* orthorhombic ordered Sn₀.₄Ge₀.₆Se₀.₂Te₀.₈ [No. 44], (100)-oriented surface, 8.4 Å film: PBEsol electron affinity χ 4.14 eV
* rhombohedral ordered Sn₀.₂Ge₀.₈S₀.₄Se₀.₆ [No. 160], (112̄0)-oriented surface, 5.9 Å film: PBEsol (remark: doubtful: the cells may differ in a second way, such as a distortion that only some of them made, so their differences needn't come from the stated change) electron affinity χ 4.19 eV
* rhombohedral ordered In₀.₂₅Al₀.₇₅P₀.₇₅Sb₀.₂₅ [No. 160], (112̄0)-oriented surface, 6.1 Å film: r2SCAN electron affinity χ 4.87 eV
* rhombohedral SiBiTe₃ [No. 148], two-dimensional crystal, 1 layer: LDA electron affinity χ 3.99 eV
* tetragonal YAlSi [No. 109], (110)-oriented surface, 4.3 Å film: PBEsol electron affinity χ 3.84 eV
* NbAsO5 [P4/n], (100) surface, 9.9 Å film: MS0 electron affinity χ 5.09 eV
* monoclinic ordered In₀.₇₅Ga₀.₂₅P₀.₂₅As₀.₇₅ [No. 8], (010)-oriented surface, 6.3 Å film: HSE06 electron affinity χ 4.38 eV
* rhombohedral SrPbSe₂ [No. 166], (112̄0)-oriented surface, 8.7 Å film: LDA electron affinity χ 2.61 eV
* MoTe2 [P63mc], sheet, 3 layers: LDA (remark: doubtful) electron affinity χ 4.09 eV; vs expt.: MoTe2 (P63/mmc): electron affinity 4.14 eV (film, 5.6 nm, UPS valence edge combined with the Tauc gap)
* orthorhombic AgBi₃O₄Br₂ [No. 38], (110)-oriented surface, 5.9 Å film: HSE12 electron affinity χ 2.58 eV
* Hg2Zn2SeTe3 [P3m1], (11-20) surface, 4.4 Å film: r2SCAN electron affinity χ 3.46 eV
* LiBeAs [P63mc], (11-20) surface, 9.6 Å film: HISS electron affinity χ 2.99 eV
* monoclinic Mg₂CdO₃ [No. 9], (010)-oriented surface, 5.0 Å film: HISS electron affinity χ 2.72 eV
* rhombohedral LaAgSeTe [No. 166], (112̄0)-oriented surface, 4.7 Å film: r2SCAN electron affinity χ 3.17 eV
* rhombohedral ordered In₀.₂Ga₀.₈P₀.₈As₀.₂ [No. 160], (112̄0)-oriented surface, 7.9 Å film: r2SCAN electron affinity χ 3.98 eV
* orthorhombic BeZnTe₂ [No. 33], (010)-oriented surface, 16.5 Å film: PBEsol+U electron affinity χ 3.26 eV
* trigonal Al₄N₂PAs [No. 156], (112̄0)-oriented surface, 8.8 Å film: HSE06 electron affinity χ 3.42 eV
* rhombohedral KGdTe₂ [No. 166], (112̄0)-oriented surface, 8.9 Å film: r2SCAN electron affinity χ 2.99 eV
* K4BeP2 [R-3m], (11-20) surface, 8.3 Å film: HSE06 electron affinity χ 2.19 eV
* tetragonal ordered Sc₀.₂₅In₀.₅Al₀.₂₅N [No. 82], (100)-oriented surface, 9.6 Å film: r2SCAN+D3(BJ) electron affinity χ 5.05 eV
* tetragonal PuOBr [No. 129], (100)-oriented surface, 8.1 Å film: HSEsol (remark: doubtful) electron affinity χ 2.23 eV
* RbLiCl2 [Cmcm], (100) surface, 10.2 Å film: HSEsol electron affinity χ 1.34 eV
* C40 CrSi2 [P6222], (0001) surface, 12.6 Å film: HSE06 electron affinity χ 3.80 eV
* CaPuO4 [R-3m], (11-20) surface, 7.7 Å film: HSE06 (remark: doubtful) electron affinity χ 4.21 eV
* monoclinic Nb₂Sn₃S₆Se₄ [No. 8], two-dimensional crystal, 2 layers: MS2 (remark: doubtful) electron affinity χ 5.52 eV
* ordered Hf₀.₂₅Zr₀.₂₅Ti₀.₅Se₂, two-dimensional crystal: HSE06 electron affinity χ 5.16 eV
* orthorhombic Pb₂CdSeTe₂ [No. 44], (010)-oriented surface, 6.2 Å film: HSE06 electron affinity χ 3.63 eV
* cubic Rb₂ReI₆ [No. 225], (111)-oriented surface, 6.5 Å film: r2SCAN+SOC (remark: not the ground state) electron affinity χ 4.29 eV
* Rb2AgBiCl6 [I4/m], (100) surface, 11.0 Å film: r2SCAN+D3(BJ)-ATM electron affinity χ 3.80 eV
* InAl2AsSb2 [Imm2], (100) surface, 10.8 Å film: PBEsol+D3 electron affinity χ 4.10 eV
* monoclinic Na₄GaI₅ [No. 12], (100)-oriented surface, 13.1 Å film: MS1 electron affinity χ 1.90 eV
* plumboselite (Pb₃SeO₅), two-dimensional crystal, 1 layer: HSE06 electron affinity χ 1.98 eV